[r2SCAN] rock-salt LuSe (space group Fm-3m): net magnetic moment = 0.00 μB per atom
[r2SCAN] TaCoNi2 (space group Amm2): net magnetic moment = 0.00 μB per atom
[r2SCAN] pyrochlore yttrium dititanate(111) slab: surface energy = 1.26 J/m²
[r2SCAN] Rb2K(CO3)F (space group C2): volume = 17.8 Å³ per atom
[r2SCAN+rVV10] Tl₃SiTe₃ (space group P1̄): formation energy = -0.31 eV per atom
[G0W0 from r2SCAN, with spin-orbit coupling where it matters, averaged at 300 K, over all directions] KMgBi (space group P4/nmm), start: r²SCAN, carriers: electrons: mean electron mass by G0W0 = 0.08 mₑ
[TASK] InSiS₃ (space group P3̄1m): theoretical excess of the least direct gap over the band gap in TASK = 0.42 eV
[r2SCAN] aluminum iodide (AlI₃) (space group C2/m), (111) surface: surface energy = 0.03 J/m²
[r2SCAN+U] LiMo₈O₁₂(PO₄)₈ (space group P1̄) (remark: the magnetic order is undecided): largest atomic moment = 0.26 μB, magnetisation = 0.01 T, lead of parallel spins over the best other order = 0.0 meV per magnetic atom
[r2SCAN+rVV10] Li₂MgH₄ (space group Pbam): net magnetic moment = 0.00 μB per atom
[r2SCAN+rVV10] CsK2Sb (space group Fm-3m), (111) surface: ionization potential = 1.96 eV [experiment: CsK2Sb (Fm-3m): ionisation energy = 1.9 eV (film, photoemission threshold)]
[r2SCAN] VP4 (space group C2/c): density = 3.51 g/cm³, cohesive energy = 4.09 eV/atom
[G0W0 from r2SCAN] ScBC (space group P6₃/mmc), start: r²SCAN: quasiparticle weight Z at the Fermi level by G0W0 from r2SCAN = 0.72, narrowing of the bands at the Fermi level by G0W0 from r2SCAN = -1 %, occupied bandwidth by G0W0 from r2SCAN = 11.55 eV
[HSE06] Mg₂SnGeN₄ (space group I4̄2m): theoretical least direct gap = 2.56 eV
[the RPA on formation and cohesion (on r2SCAN's orbitals)] Hf₅Te₄ (space group I4/m): formation energy by the RPA = -0.68 eV per atom, cohesive energy by the RPA = 5.19 eV per atom
[r2SCAN] Tl₂SnS₃ (space group Cmcm): net magnetic moment = 0.00 μB per atom